We ran CAM-B3LYP on rhombohedral SrBaRbO6I [R3] and found that its calculated lowest direct bandgap is 7.031 eV. When monoclinic Mo6Ta4TiZr [C2/m] (pressurized to 7.5 GPa) is calculated with DFT (r2SCAN), the lattice parameter along the a axis is 9.004 Å, the cell parameter along the b axis is 6.367 Å, the c-axis length is 7.152 Å, the crystallographic density Dx is 12.28 g/cc, the mean nearest-neighbor separation is 2.746 Å and the shortest Ta–neighbor distance in the first coordination shell is 2.740 Å. When orthorhombic AlGaS2 [Pnma] is calculated with PET-OMat-S (machine-learned potential), the cell volume per atom is 22 Å³ per atom. When orthorhombic SnCdPAs [I2_12_12_1] (+1% isotropic strain within the (100) plane) is calculated with r²SCAN+D3(BJ)-ATM, the calculated E_gap is 0.4 eV. We ran DFT-PBEsol on Na3Ag3Sb2 [R-3m] (+1% uniaxial strain along [0001]) and found that its strain energy per atom is 0.326 meV atom⁻¹ and its σ (uniaxial, tension positive) is 0.414 GPa. We ran DFT (r2SCAN) on rhombohedral Ag3K3P2 [R-3m] and found that its cell volume per atom is 26 Å³ per atom. We ran HSE12s on hexagonal ZrNbCGe [P-6m2] and found that its electronic DOS in a window of about ±0.2 eV centered on the Fermi energy is 0.473 states/eV per atom. When orthorhombic ThMgN2 [Pmmn] is calculated with RS-DDH, the calculated E_gap is 2.0 eV. We ran rSCAN on tetragonal CuCoY2C [P4/mmm] (keeping the Y2CoPdC lattice) and found that its electronic DOS in a window of about ±0.2 eV centered on the Fermi energy is 0.371 states/eV per atom and its largest atomic spin magnetic moment is 0.000 μ_B. We ran DFT (LDA) on trigonal Ru2SrO6 [P-31m] and found that its cell volume per atom is 13 Å³ per atom. When tetragonal VZr2C3 [I4/mmm] is calculated with hybrid DFT (HSE06) (remark: doubtful: it includes the strain energy of another functional's geometry), the E_form is -0.7 eV per atom. When layered hexagonal MoMgN2 (uniaxial strain ∥ [11-20]: +1.6%) is calculated with DFT-PBEsol, the calculated E_gap is 0.6 eV. Experiment gives unstrained SnO2 (rutile, P42/mnm) a highest zone-centre phonon of 779.5 cm⁻¹ (powder, 80 K, Raman spectroscopy). We ran DFT (r2SCAN) on rutile stannic oxide (uniaxial strain ∥ [001]: -3%) (remark: without LO-TO splitting) and found that its highest Γ-point phonon frequency is 772 1/cm. We ran DFT (r2SCAN) on triclinic Ni3Ir3Fe3V2Nb [P-1] (remark: doubtful) and found that its magnetic moment is 0.4 μ_B/atom. When ZnC4H4SeS3 [P1] is calculated with DFT-PBEsol, the B0 is 18 GPa. We ran optB86b-vdW on Nb2Ni3RhAl6 [I4mm] and found that its electronic DOS in a window of about ±0.4 eV centered on the Fermi energy is 0.478 states/eV per atom.